{"formula": "Ni7AuIn4", "sg": "P2/m", "case": "+3% shear strain between [100] and [010]", "xc": "DFT (r2SCAN)", "mean density of states in a window of roughly ±0.4 eV centred on E_F [states/eV per atom]": 0.664, "strain energy per atom [meV per atom]": 1.501, "shear stress component [GPa]": 1.072}
{"formula": "TaNbC", "sg": "P3m1, trigonal", "xc": "PET-OMAD-S (machine-learned potential)", "volume [Å³ per atom]": 13.7}
{"formula": "BiMnO3", "sg": "P4mm, tetragonal", "xc": "DFT-PBEsol", "magnetic moment [μ_B/atom]": 0.77, "expt.": "BiMnO3 (phase not stated): saturation moment per atom 0.72 μB (bulk, low temperature, per perovskite unit cell)"}
{"formula": "TaNb2P3", "sg": "P2/m, monoclinic", "xc": "PET-OMat-S (machine-learned potential)", "E_form [eV per atom]": -0.55}
{"formula": "H2CdGeO4", "sg": "Pm, monoclinic", "xc": "SevenNet-l3i5 (machine-learned potential)", "minimum optical phonon frequency ω_min at the Γ point (imaginary modes negative) [cm-1]": 101.3}
{"formula": "ordered Hf0.5Zr0.5N", "sg": "P4/nmm, tetragonal", "case": "+1.2% shear, axes [100] and [001]", "xc": "DFT-PBEsol", "mean density of states in a window of roughly ±0.2 eV centred on E_F [states/eV per atom]": 0.299, "strain energy per atom [meV per atom]": 0.695, "shear stress component [GPa]": 1.557}
{"formula": "ordered AlAs0.5Sb0.5", "sg": "F-43m, cubic", "case": "biaxially strained by -1% in the (001) plane", "xc": "MACE-MPA-0 (machine-learned potential)", "volume [Å³ per atom]": 26.1}
{"formula": "Au2B3", "sg": "P63/mmc, hexagonal", "xc": "PET-OMat-S (machine-learned potential)", "remark": "without LO-TO splitting", "highest phonon wavenumber at q = 0 (without LO–TO splitting) [cm-1]": 522}
{"formula": "ordered Ge0.25Si0.75", "sg": "P-4m2, tetragonal", "case": "biaxially strained by -1% in the (100) plane", "xc": "DFT-PBEsol", "unit cell dimension c [Å]": 5.425, "ρ_calc [g/cc]": 3.207, "mean nearest-neighbour (NN) spacing [Å]": 2.352, "shortest Si–neighbor distance in the first coordination shell [Å]": 2.341, "longest Si bond length in the first coordination shell [Å]": 2.384, "strain along the (100) plane normal [%]": 0.550}
{"formula": "CH", "sg": "P-3m1", "case": "+1.5% shear strain between [11-20] and [1-100]", "xc": "PBE+D3(BJ)", "minimum optical phonon frequency ω_min at the Γ point (imaginary modes negative) [cm-1]": 1123, "mean high-frequency relative permittivity": 3.498}
{"formula": "ordered Si0.125Ge0.875", "sg": "Amm2, orthorhombic", "xc": "DFT (r2SCAN)", "volume [Å³ per atom]": 23.8}
{"formula": "Li3GaN2", "sg": "I41/amd, tetragonal", "xc": "DFT-PBEsol", "average electron effective mass [m_0]": 0.37}
{"formula": "Ga4As3Bi", "sg": "P-4m2, tetragonal", "xc": "DFT-PBE", "E_form [eV per atom]": -0.22}
{"formula": "Mg2GeSiO6", "sg": "R3", "case": "+1.5% shear strain between [11-20] and [0001]", "xc": "rigid-ion Morse (force field)", "strain energy per atom [meV per atom]": 0.433, "shear stress component [GPa]": 0.965}
{"formula": "Zr2NbN3", "sg": "I4/mmm, tetragonal", "case": "uniaxial strain ε = +1% along [001]", "xc": "SevenNet-0 (machine-learned potential)", "strain energy per atom [meV per atom]": 1.410, "uniaxial stress (+ tensile, − compressive) [GPa]": 3.748}
{"formula": "GaAlNSb", "sg": "Pmm2, orthorhombic", "xc": "DFT-PBE", "DOS at E_F [states/eV per atom]": 0.339, "mean Fermi velocity ⟨v_F⟩ [10⁵ m/s]": 7.617}
{"formula": "layered LiTiO2", "case": "uniaxial strain ε = -1.6% along [1-100]", "xc": "PET-MAD-S 1.6 (machine-learned potential)", "volume [Å³ per atom]": 8.9}
{"formula": "In2AlSb3", "sg": "Imm2, orthorhombic", "xc": "PET-OMat-S (machine-learned potential)", "volume [Å³ per atom]": 34.2}
{"formula": "ordered Al0.5In0.5GaO3", "sg": "P-3m1, trigonal", "xc": "DFT-PBEsol", "remark": "doubtful: it includes the strain energy of another functional's geometry", "E_form [eV per atom]": -2.01}
{"formula": "Pt3Au", "sg": "Pm-3m, cubic", "xc": "DFT-PBEsol", "volume [Å³ per atom]": 15.4}
{"formula": "PtNi3GeSi3", "sg": "Pm, monoclinic", "case": "uniaxial strain ε = +3% along [100]", "xc": "DFT-PBEsol", "longest Ni bond length in the first coordination shell [Å]": 2.857, "average Poisson strain [%]": -1.172}
{"formula": "La4MgOS6", "sg": "P63mc, hexagonal", "case": "uniaxial strain ε = +3% along [0001]", "xc": "DFT-PBE", "direction-averaged hole mass m_h (harmonic mean) [m_0]": 0.784, "strain energy per atom [meV per atom]": 6.380, "uniaxial stress (+ tensile, − compressive) [GPa]": 3.039}
{"formula": "MoReS4", "sg": "P-6m2, hexagonal", "case": "at 1 gigapascals", "xc": "hybrid DFT (HSE06)", "magnetic moment [μ_B/atom]": 0.17}
{"formula": "SnAsBr", "sg": "P3m1, trigonal", "xc": "DFT (LDA)", "remark": "without LO-TO splitting", "highest phonon wavenumber at q = 0 (without LO–TO splitting) [cm-1]": 213}
{"formula": "rutile SnO2", "sg": "P42/mnm", "xc": "GW (G₀W₀@PBE)", "calculated E_g (direct) [eV]": 2.182, "expt.": "band gap 3.8 eV (rutile, powder, UV-vis-NIR diffuse reflectance)"}
{"formula": "ordered CdS0.5Se0.5", "sg": "P3m1, trigonal", "case": "uniaxial strain ε = +1% along [0001]", "xc": "DFT-PBE", "remark": "doubtful", "mean high-frequency relative permittivity": 7.227}
{"formula": "HfTi3Si8", "sg": "Amm2", "xc": "DFT (LDA)", "mean density of states in a window of roughly ±0.4 eV centred on E_F [states/eV per atom]": 0.294}
{"formula": "FeTe", "case": "ultrathin sheet, in the unit cell of FeSe", "xc": "DFT-PBE", "mean nearest-neighbour (NN) spacing [Å]": 2.581, "thickness excluding van der Waals radii [Å]": 3.621, "average nearest-neighbor distance at the 4-coordinate Te site [Å]": 2.581}
{"formula": "ferroelectric LiTaO3", "sg": "R3c", "xc": "DFT-PBEsol", "static ε_r": 40.5, "expt.": "static permittivity 43 (trigonal, single crystal)"}
{"formula": "TiS2", "sg": "P-3m1, trigonal", "case": "biaxially strained by +1.5% in the (0001) plane", "xc": "PBE+D3(BJ)", "remark": "doubtful", "mean density of states in a window of roughly ±0.2 eV centred on E_F [states/eV per atom]": 0.153}
{"formula": "PdIrGeSi", "sg": "Pm, monoclinic", "xc": "DFT-PBE", "volume [Å³ per atom]": 15.6}
{"formula": "α-Al2O3", "case": "biaxially strained by -3.6% in the (0001) plane", "xc": "DFT-PBE", "minimum optical phonon frequency ω_min at the Γ point (imaginary modes negative) [cm-1]": 306.0, "mean high-frequency relative permittivity": 3.192, "expt.": "unstrained Al2O3 (R-3c): electronic permittivity 3.1 (single crystal, 300 K)"}